With MEAM (force field), we obtain for Fe4Ni [C2/m] a volume of 11.7 Å³/atom.
In experiments on SSeSn (alloy, P-3m1), the band gap is 1.59 eV (nanostructure, diffuse reflectance). Calculations on a two-dimensional crystal of Janus SSeSn (thickness of 5 layers) with HSE06@PBE yield a calculated band gap of 0.91 eV.
Calculations on mercury incorporated on the aluminum sublattice in AlInMgO$_{4}$ [No. 160] (sublattice concentration 1/4) with GGA-PBEsol (remark: doubtful) yield a lattice constant c of 25.17 Å.
Calculations on neutral interstitial carbon in C$_{3}$Si$_{5}$ [No. 215] (32-atom supercell, C-rich conditions) with r²SCAN (remark: doubtful) yield a formation energy of 1.63 eV.
Calculations on PdSi$_{2}$Ti [No. 26] with PET-OMat-S (machine-learned potential) yield a volume of 15.0 Å³/atom.
Calculations on B$_{2}$Mo$_{2}$P$_{2}$TaW$_{3}$ [No. 6] with GGA-PBEsol yield a formation energy of -0.35 eV/atom.
Calculations on a (11$\bar{2}$0) surface slab of CoNiPd (thickness ~8 Å, Pt replacing the outermost Pd atoms) with PW91 yield a net magnetic moment of 0.99 μB/atom.
With r²SCAN, we obtain for a neutral platinum-on-titanium antisite defect in Pt$_{2}$Sn$_{2}$TiZr [No. 160] (periodic cell with 24 atoms) a mean outward shift of the defect site's first shell of neighbours of 0.056 Å and a largest shift of a host atom of 0.059 Å.
Measurements on IK (Fm-3m) find an ionisation energy of 7 eV (approximate intrinsic photoelectric threshold, photoemission threshold). With GGA-PBE, we obtain for the (001) surface of NaCl-type IK (10.8 Å thick layer) an ionization energy of 5.70 eV.
Calculations on AlAsInP [No. 160] with MACE-MPA-0 (machine-learned potential) yield a formation energy of -0.34 eV/atom.
With GGA-PBE, we obtain for CaF2-type Al$_{2}$Pt a density of states within about 0.4 eV of the Fermi level of 0.388 states/eV per atom.
With MACE-MPA-0 (machine-learned potential), we obtain for tellurium incorporated on the phosphorus sublattice in GaP (sublattice concentration 1/16) a substitution energy of 0.41 eV.
With GGA-PBEsol, we obtain for a neutral C vacancy (site 1 of 3) in 6H-SiC [P63mc] (48-atom cell) a mean outward shift of the defect site's first shell of neighbours of 0.036 Å and a largest shift of a host atom of 0.060 Å.
With HSE06@PBE, we obtain for a sheet of CaBiS2F [P4/nmm] (1 layer) an ionization energy of 5.14 eV.
With GGA-PBEsol, we obtain for AsGaInP [No. 24] a lattice constant a of 5.749 Å, a lattice constant b of 5.752 Å, a lattice constant c of 11.58 Å, a density of 5.037 g/cm³, a mean distance to the nearest neighbour of 2.444 Å and a mean distance from Ga to its 4 nearest neighbours of 2.429 Å.
With r²SCAN, we obtain for Al$_{4}$CuRu [No. 97] a lattice constant a of 5.937 Å and a lattice constant c of 5.151 Å.
Calculations on 2H-LiNbS2 [P63/mmc] with PET-OMat-S (machine-learned potential) yield a formation energy of -1.32 eV/atom.
Calculations on the (11$\bar{2}$0) surface of Cu$_{2}$GaSr [No. 166] (8.4 Å thick layer) with GGA-PBEsol yield a surface energy of 1.08 J/m2.
Experiment gives O3W (P21/c) a band gap of 2.7 eV (n-type). With HSE06@PBE, we obtain for O$_{3}$W [No. 113] a calculated widest gap near the Fermi level of 2.703 eV and a calculated gap between filled and empty levels of 2.703 eV.
With SCAN, we obtain for C$_{3}$Ge [No. 115] a calculated band gap of 1.63 eV.
With GGA-PBEsol, we obtain for the (10$\bar{1}$0) surface of As$_{2}$Ga$_{3}$P [No. 186] (10.2 Å thick layer) a calculated band gap of 0.95 eV.
Calculations on a two-dimensional crystal of β-ClNZr (1 layer thick) with r²SCAN yield a hole mass (harmonic mean over directions) of 2.212 m_e.
Calculations on the (11$\bar{2}$0) surface of Cd$_{3}$S$_{2}$Se [No. 164] (7.7 Å thick layer) with r²SCAN yield an ionization energy of 5.35 eV.
With r²SCAN, we obtain for the (10$\bar{1}$0) surface of NTa [No. 189] (6.0 Å thick layer) (remark: doubtful: it includes the strain energy of another functional's geometry) a surface energy of 3.50 J/m2.
When CTa (phase not stated) is measured, the mean surface energy is 1.29 J/m² (1373 K). Calculations on the (001) surface of rock-salt CTa [No. 225] (8.9 Å thick layer) with DFT-LDA (remark: doubtful: it includes the strain energy of another functional's geometry) yield a surface energy of 2.01 J/m2.
Calculations on neutral interstitial fluorine in BeBr$_{2}$ [No. 72] (30-atom supercell, Be-rich conditions) with r²SCAN (remark: doubtful: it includes the strain energy of another functional's geometry) yield a formation energy of -1.03 eV.
Calculations on a neutral indium vacancy defect (site 3 of 3) in In$_{7}$Te$_{10}$ [No. 155] (periodic cell with 34 atoms) with r²SCAN (remark: doubtful) yield a net spin moment of the cell of 1 μB.
With PET-OMat-S (machine-learned potential), we obtain for TaV$_{2}$W$_{3}$ [No. 65] (remark: without LO-TO splitting) a highest zone-center phonon frequency of 253 cm-1.
Calculations on CaO$_{2}$Sr [No. 187] with MACE-MPA-0 (machine-learned potential) yield a volume of 15.9 Å³/atom.
Calculations on Ca$_{2}$MgO$_{8}$P$_{2}$ [No. 166] with MACE-MPA-0 (machine-learned potential) yield an elastic constant C11 of 174.0 GPa, an elastic constant C12 of 71.50 GPa, an elastic constant C13 of 67.58 GPa, an elastic constant C33 of 240.4 GPa, an elastic constant C44 of -3.04 GPa and a highest zone-centre vibration of the computed cell of 1130 cm⁻¹.
With r²SCAN, we obtain for AuCo$_{3}$Th$_{2}$ [No. 187] a formation energy of -0.14 eV/atom.
Calculations on the (010) surface of RbRu2Ge2 [Fddd] (10.6 Å film) with GGA-PBE yield a calculated band gap of 0.00 eV.